First-principles data

Crystal; Symmetry; System; Theory; Remark; Result; expt.
WMo3S5Se3; #8; (100) in-plane biaxial strain of -0.75%; PBE+D3(BJ); -; "length of lattice vector a 25.37 Å; b 3.174 Å; c lattice constant 5.494 Å; ρ 6.682 g/cc; avg. NN distance rNN 2.427 Å; minimum first-shell distance around S 2.393 Å"; -
Hf3TiO8; #71; (001) in-plane biaxial strain of +2.25%; PET-OMAD-S (machine-learned potential); -; V/N 12 Å³/atom; -
InGaAsSb; #25; -; LDA; -; "G_Hill 29.71 GPa; Young's modulus (Voigt–Reuss–Hill average) 75.88 GPa; νH 0.277; estimated Vickers hardness (empirical correlation) 4.486 GPa; polycrystalline longitudinal elastic wave velocity vl 4.108 km s⁻¹; polycrystalline shear wave velocity 2.281 km s⁻¹"; -
WMoSe4; #187; -2.25% [0001] uniaxial strain; PBE+D3(BJ); without LO-TO splitting; highest optical phonon frequency at Γ 350 1/cm; -
Cs3MnFe2F9; P63/mmc; -; PBE+U; -; largest on-site spin moment 4.670 μ_B; -
Cd2SeSO8; #38; -; PBEsol; -; V/N 14 Å³/atom; -
HFeO2; #2; 4 GPa; PBEsol+U; -; largest on-site spin moment 4.201 μ_B; HFeO2 (α (goethite), Pnma) at ambient pressure: ordered moment 4 μB (for Fe)
Ga2Al2NAs3; #160; -; PBE+D3(BJ); doubtful: it includes the strain energy of another functional's geometry; enthalpy of formation -0.2 eV atom⁻¹; -
CuSnO2; P4mm; +3% uniaxial strain along [100], other dimensions held; PBE+D3(BJ); -; "avg. NN distance rNN 2.046 Å; minimum first-shell distance around Sn 2.259 Å; maximum first-shell Sn–neighbour separation r_max 2.283 Å"; -
NiCoB2; #11; -0.5% [100] uniaxial strain; LDA (VWN); -; density of states within about 0.2 eV of the Fermi energy 0.491 states/eV per atom; -
Ga2AlN3; #71; -1% [001] uniaxial strain; r2SCAN; -; calculated Eg (direct) 2.200 eV; Ga2AlN3 (alloy, P63mc): band gap 4.09 eV (film, photoluminescence peak)
MnGa; P213; -; PBE; -; V/N 14 Å³/atom; -
Al3PAs2; I-4m2; -1.5% uniaxial strain along [100]; HSE06@PBE; -; calculated band gap 2.0 eV; -
Cu9InSnSb; #99; -; MACE-MPA-0 (machine-learned potential); -; enthalpy of formation 0.1 eV atom⁻¹; -
cassiterite (stannic oxide); -; (001) in-plane biaxial strain of +1.6%; PBE+D3(BJ); -; electron effective mass 0.17 m₀; unstrained SnO2 (P42/mnm): electron mass 0.3 m_e (density-of-states)
Sn2Ge2SeS2Te; Pm; -; PBE0@PBE; -; calculated band gap 1.3 eV; -
Li4ZrTiSi2O10; #99; (001) in-plane biaxial strain of +1.2%; PBEsol; -; electron effective mass 1.93 m₀; -
Y2TaNbO8; C2; +1% biaxial strain in the (001) plane; PBEsol; -; V/N 12 Å³/atom; -
CuGaI4; I-4; -; PBEsol; -; calculated band gap 1.7 eV; -
Tm5Ni6Cd11; #65; -; PBE; -; enthalpy of formation -0.3 eV atom⁻¹; -
TiReS4; #187; in the WReS4 lattice; PBE; -; calculated band gap 0.0 eV; -
Mg4As2S; #156; -; PBEsol; -; enthalpy of formation -0.6 eV atom⁻¹; -
MoReS2Te2; Imm2; +2% biaxial strain in the (010) plane; PET-MAD-S 1.6 (machine-learned potential); -; "strain energy per atom 5.781 meV atom⁻¹; mean biaxial stress (tension positive) 2.040 GPa"; -
PdRuNi2Ge2Si2; #6; 5 GPa; PET-OMat-S (machine-learned potential); -; V/N 14 Å³/atom; -